BiMn2SbO6 (space group R3) by PBE+U → maximum local spin moment 3.910 μ_B
ordered Hf0.5Zr0.5N (space group P4/mmm), As at the N position (next to 2 Hf and 4 Zr), 1 out of 16 by PBEsol → ΔE_sub 5.28 eV
ordered Mg0.8Zn0.2O(110) slab (space group I4/mmm), 6.3 Å thick layer by PBEsol → theoretical electronic band gap 2.51 eV
PdCuSn2(010) slab (space group Pnnm), 3.5 Å thick layer by PBE → surface energy per unit area 0.71 J/m2
Rb4VS4 (space group P-43m), neutral vanadium-site vacancy, 36 atoms per supercell, pure elements as reference by PBEsol (remark: doubtful: it includes the strain energy of another functional's geometry) → defect formation enthalpy ΔHf 1.32 eV
CdBe3SSe3 (space group R3m), neutral Cd-site vacancy, 32 atoms per supercell, pure elements as reference by PBEsol → defect formation enthalpy ΔHf 2.71 eV
ordered Hf0.75Zr0.25N (space group Pmmm), neutral Hf-site vacancy (site 1 of 2), 32-atom simulation cell by r²SCAN → mean radial shift ⟨Δr⟩ of the defect's first neighbours (negative if inward) 0.075 Å, largest atomic shift in the host crystal 0.081 Å
ordered TlCl0.5I0.5 (space group Amm2), 2D form, 2-layer by HSE06@PBE → theoretical electronic band gap 2.22 eV
KO3Br (space group R3m) by PET-OMat-S (machine-learned potential) → volume per atom 18.9 Å³/atom; vs measured: volume = 16.95 Å³/atom (diffraction)
CdIn2, film, in (001) orientation,, approx. thickness: 8 Å, orientation: {111} (parent cubic basis), substitution: Al for outermost In by PBEsol → work function φ 4.33 eV
ZrN (space group P63/mmc), (10-10) surface, 8.3 Å film by PBE → mean nearest-neighbour (NN) spacing 2.244 Å, vertical distance between the film's topmost and bottommost nuclei 6.920 Å, closest atom–atom distance 2.207 Å
SrZn2N2 (space group P-3m1) by PET-MAD-S 1.6 (machine-learned potential) → volume per atom 13.4 Å³/atom
Y3ScIn4Al4N12 (space group P3m1), neutral Y antisite on the In site (site 1 of 2), 24 atoms per supercell, pure elements as reference by PBEsol → defect formation enthalpy ΔHf -3.92 eV
In5AlAs4P2 (space group Pmm2), Si at the In position (site 2 of 3), 1 out of 10 by r²SCAN → unit cell dimension a 4.184 Å, lattice constant b 12.69 Å, unit-cell parameter c 5.906 Å, ⟨dNN⟩ (dopant site, 4-fold coordination) 2.390 Å, relative change in volume per atom -1.333 %
ordered In0.5Ga0.1Al0.4P (space group Pm) by TPSS → theoretical electronic band gap 1.33 eV; vs measured: In0.5Ga0.1Al0.4P (alloy, F-43m): smallest direct gap = 2.38 eV (film, 300 K, contactless electroreflectance)
3R-GaSe, 2D form, 2-layer by r²SCAN+D3(BJ) → mean nearest-neighbour (NN) spacing 2.446 Å, out-of-plane distance between the outermost atoms 12.80 Å, mean interlayer spacing ⟨d⟩ 8.049 Å
HgCd2S2Se (space group P3m1) by r²SCAN → theoretical electronic band gap 0.33 eV
ordered In0.5Al0.5As0.5Sb0.5 (space group R3m), Ga at the Al position, 1 out of 7 by PBEsol → unit cell dimension a 4.307 Å, unit-cell parameter c 21.34 Å, ⟨dNN⟩ (dopant site, 4-fold coordination) 2.599 Å, relative change in volume per atom 0.121 %
Li3AgBe4P4 (space group I4mm), neutral P-site vacancy (site 2 of 3), 24 atoms per supercell, pure elements as reference by PBE → defect formation enthalpy ΔHf 3.31 eV
NiAuSn8(010) slab (space group C222), 17.1 Å thick layer by LDA → DOS near EF (about ±0.2 eV) 0.442 states/eV per atom
TaWN2 (space group Imm2) by r²SCAN → volume per atom 10.5 Å³/atom
AlTaO4 (space group C2/m) by PBEsol → volume per atom 11.8 Å³/atom; vs measured: volume = 11.73 Å³/atom (diffraction)
ordered InTe0.5Se0.375S0.125, 2D form by r²SCAN (remark: doubtful) → E_vac − E_VBM 5.48 eV
BiSbSe3 (space group R3m), 2D form, 1-layer slab by MACE-MPA-0+D3(BJ) (machine-learned potential) → formation energy per atom -0.31 eV per atom